Crystal	Symmetry	Theory	Volume [Å³ per atom]	observed
Li2MoO3(TeO3)	P2_1/c	B3LYP	12.8	volume 12.17 Å³/atom (293 K, diffraction)
hcp scandium	P6_3/mmc	B3LYP	25.1	volume 24.81 Å³/atom (diffraction)